First-principles data

* TaTiW3 (I4mm): r2SCAN+rVV10 formation enthalpy -0.03 eV atom⁻¹
* InGa2AsP2 (I-4m2): PBEsol harmonic mean of the directional hole effective masses 0.128 m_0, polycrystalline shear modulus in the Voigt-Reuss-Hill approximation 41.52 GPa, Hill Young's modulus EH 104.6 GPa, stiffness matrix element C11 135.2 GPa, stiffness matrix element C12 27.83 GPa
* HfZrZnIn (I4/mmm): PET-OMAD-S (machine-learned potential) cell volume per atom 19.3 A^3/atom
* LuRuZn2 (I4/mmm): PBEsol density of electronic states g(E) within roughly 0.2 eV on either side of the Fermi level 0.375 states/eV per atom, mean Fermi velocity ⟨vF⟩ 6.084 10⁵ m/s, polycrystalline shear modulus in the Voigt-Reuss-Hill approximation 43.72 GPa, Hill Young's modulus EH 118.0 GPa, stiffness matrix element C11 168.1 GPa, stiffness matrix element C12 130.8 GPa
* NbNi2 (Fd-3m): HSE12 calculated bandgap energy 0.00 eV
* Hg5S3Se2 (R3m): r2SCAN (remark: without LO-TO splitting) highest optical phonon frequency at Γ 272 cm^-1
* CuAuZnGeS4 (I-4): LDA (remark: doubtful: the cell and its end members may not have kept one structure) mixing energy relative to Cu2ZnGeS4 and Au2ZnGeS4 in the I-4 structure 11.07 meV atom⁻¹
* TiVW2N4 (Amm2): HSE06 density of electronic states g(E) within roughly 0.2 eV on either side of the Fermi level 0.181 states/eV per atom
* Li3NbO4 (I4/mmm), biaxial ε∥ = +0.75%, (110) plane: vdW-DF2 cell volume per atom 9.8 A^3/atom [lab value: unstrained Li3NbO4 (C2/m): volume = 9.39 Å³/atom (20 K, diffraction)]
* Tl2HgSiSe4 (I-42m), biaxial ε∥ = +3%, (100) plane: LDA calculated minimum vertical band gap 0.899 eV
* Hf3S4Se2 (Cm): optB88-vdW (remark: doubtful: it includes the strain energy of another functional's geometry) formation enthalpy -1.66 eV atom⁻¹
* MgZn4 (I4/m): HSE06 density of electronic states g(E) within roughly 0.2 eV on either side of the Fermi level 0.268 states/eV per atom
* ordered HgS0.4Se0.6 (I-4m2): Stillinger-Weber (force field) frequency of the lowest Γ-point optical mode (negative values denote imaginary frequencies) 37.09 cm^-1
* MgO2 (Cmcm): PBEsol (remark: without LO-TO splitting) highest optical phonon frequency at Γ 893 cm^-1
* NaScTe2 (P-3m1): PET-OMAD-S (machine-learned potential) polycrystalline shear modulus in the Voigt-Reuss-Hill approximation 20.42 GPa, Hill Young's modulus EH 51.02 GPa, stiffness matrix element C11 65.50 GPa, stiffness matrix element C12 22.36 GPa, stiffness matrix element C13 17.47 GPa, stiffness matrix element C33 60.68 GPa
* Nb5Ag (Cmmm), +3% [100] uniaxial strain: HSE06 (remark: without LO-TO splitting) highest optical phonon frequency at Γ 243 cm^-1
* ordered Ba0.5Ca0.5MoO4 (I-4): PET-OMAD-S (machine-learned potential) polycrystalline shear modulus in the Voigt-Reuss-Hill approximation 28.72 GPa, Hill Young's modulus EH 75.56 GPa, maximum phonon frequency at Γ (simulation cell) 877.0 cm^-1, mixing energy relative to CaMoO4 and BaMoO4 in the I41/a structure 30.75 meV atom⁻¹, Poisson's ratio νH in the Hill approximation 0.316, speed of sound (longitudinal, polycrystalline) 4.758 km s⁻¹
* Mn2CoSn (F-43m), biaxial ε∥ = -1%, (111) plane: WC (remark: doubtful: the run may have ended in a false, metastable or unconverged electronic or spin state) magnetic moment per atom 1.87 μ_B/atom [lab value: unstrained Mn2CoSn (F-43m): saturation moment per atom = 0.745 μB (polycrystal, 5 K, SQUID)]
* RhBr3 (C2/m): rVV10 cell volume per atom 26.6 A^3/atom
* InSnGaF6 (P3): r2SCAN+rVV10 (remark: doubtful) electron band mass 0.66 m_0
* Co2NiIn2 (R3m): PBEsol frequency of the lowest Γ-point optical mode (negative values denote imaginary frequencies) 100.1 cm^-1
* SrCaAuSb (F-43m), uniaxially strained by +1.5% along [100], zero transverse strain: r2SCAN+rVV10 strain energy Es 1.373 meV atom⁻¹, σ (uniaxial, tension positive) 1.099 GPa
* ZnGa4P4S (R3m): r2SCAN+D3(BJ)-ATM ⟨ε∞⟩ 8.531, n∞ (orientational average) 2.921
* Sc2Al2AsS3 (Imm2): HSE12 calculated bandgap energy 0.00 eV